Calculated properties

## ordered Ga0.75Al0.25N in No. 6, Mn replacing Al (MnAl), site fraction 1/4
MACE-MPA-0 (machine-learned potential) results
energy of substitution: 3.28 eV

## NaSr2O6Cl in Fm-3m
PBE results
formation enthalpy: -1.23 eV/atom

## L10 NiPt in P4/mmm
PBEsol results
formation enthalpy: -0.09 eV/atom
measured: Pt0.5Ni0.5 (alloy, Fm-3m): formation enthalpy -9.264 kJ/mol (298 K, solid solution, from solid Pt and Ni)

## VZrC2 in No. 166, (11-20) face, 4.7-Å-thick slab
PBEsol results
N(E) within ~0.2 eV of EF: 0.523 states/eV per atom

## wurtzite magnesium telluride, (10-10) face, 4.0-Å-thick slab
r2SCAN+D4 results
ionization potential: 6.07 eV

## Si3CGe2 in No. 156, Sb replacing Si (SbSi) (site 5 of 6), 16.7% Sb-doped
WC results
theoretical HOMO-LUMO gap: 0.000 eV

## TaAsP in No. 10, (001) face, 4.0-Å-thick slab
PBE results
theoretical VBM–CBM gap: 0.00 eV

## GaBP2 in No. 160
HSE06@PBE results
theoretical VBM–CBM gap: 1.19 eV

## monoclinic lithium sulfate, (001) face, 7.9-Å-thick slab
SCAN results
remark: doubtful: it includes the strain energy of another functional's geometry
surface energy per unit area: 0.32 J m-2

## ordered W0.5Mo0.5Se2 in No. 12, two-dimensional structure, 2-layer slab
PBE+D3(BJ) results
conduction band minimum below the vacuum level: 3.84 eV

## CrTiTe4 in No. 12, two-dimensional structure, number of layers: 1
LDA results
workfunction: 5.18 eV

## BiLiSeTe in No. 31
r2SCAN results
theoretical VBM–CBM gap: 0.94 eV

## 3R-calcium disilicide, (10-11) face, 9.7-Å-thick slab
PET-OMat-S (machine-learned potential) results
surface energy per unit area: 0.92 J m-2

## Pb2TiNbO6 in P4/mmm
PBE+U results
N(E) within ~0.4 eV of EF: 0.256 states/eV per atom

## ordered In0.5AlGa0.5O3 in No. 146, neutral Al-site vacancy (VAl) (site 2 of 2), 40 atoms per supercell
r2SCAN results
theoretical max. energy gap near EF: 2.977 eV
theoretical HOMO-LUMO gap: 0.225 eV

## AlGa2SbAs2 in No. 44, (100) face, 8.3-Å-thick slab
HSE06 results
ionization potential: 5.20 eV

## barium monosilicide in No. 63, (001) face, 16.4-Å-thick slab
rSCAN results
DOS at the Fermi level: 0.234 states/eV per atom

## Zr3C2N in No. 182, (10-10) face, 14.6-Å-thick slab
r2SCAN+SOC results
remark: doubtful: it includes the strain energy of another functional's geometry
surface energy per unit area: 2.86 J m-2

## marcasite-type FeSe2 in Pnnm, (010) surface, 14.5 Å film
r2SCAN results
remark: doubtful
ionization potential: 5.05 eV

## CoFe4 in No. 87, neutral Co-site vacancy (VCo), 25 atoms per supercell
HSE06 results
total spin magnetic moment of the cell: 65.69 Bohr magnetons
maximum spin magnetic moment on a single atom: 3.138 Bohr magnetons

## ordered Ge0.25Sn0.25Si0.5O2 in No. 10
rigid-ion Morse (force field) results
cell volume per atom: 9.4 Å^3/atom

## NbYSi4 in No. 5, Ta replacing Nb (TaNb), site fraction 1/5
PBEsol results
remark: doubtful: the average over energy may be far from the value at the Fermi level itself, and can even change the other way
N(E) within ~0.4 eV of EF: 0.278 states/eV per atom

## Pb3Ba in No. 221
r2SCAN results
length of lattice vector a: 5.108 Å
mass per unit volume: 9.457 g/cm^3
nearest-neighbor distance averaged over all atoms: 3.612 Å
mean separation ⟨d⟩ between barium and its 12 closest neighbors: 3.612 Å
measured: Pb3Ba (Mg3In type, R-3m): density 9.62 g/cm³ (single crystal, X-ray density, single-crystal X-ray diffraction)

## ordered In0.25Al0.75P in No. 121
HSE06@PBE results
theoretical VBM–CBM gap: 2.37 eV

## NiCoGeSi in No. 26
PBEsol results
remark: doubtful: it includes the strain energy of another functional's geometry
formation enthalpy: -0.47 eV/atom

## Sr2SnBiP2 in P4mm
PBE+D3(BJ) results
cell volume per atom: 29.2 Å^3/atom

## phenacite-type germanium nitride, (0001) face, 4.7-Å-thick slab
PBE+D3 results
remark: doubtful: it includes the strain energy of another functional's geometry
surface energy per unit area: 2.17 J m-2

## tetradymite-type Sb2SeTe2 in R-3m, sheet, 3 layers
HSE06 results
conduction band minimum below the vacuum level: 4.33 eV

## γ-TiCu in P4/nmm
r2SCAN results
cell volume per atom: 14.1 Å^3/atom
measured: volume 14.22 Å³/atom (diffraction)

## TaVC2 in No. 166, (11-20) face, 7.7-Å-thick slab
PBE results
workfunction: 4.04 eV

## ordered Si0.5Ge0.5 in No. 44, (100) face, H-terminated 3.9 Å slab
HSE06@PBE results
theoretical lowest direct bandgap: 2.861 eV

## LiGe in I41/amd
optB88-vdW results
N(E) within ~0.4 eV of EF: 0.239 states/eV per atom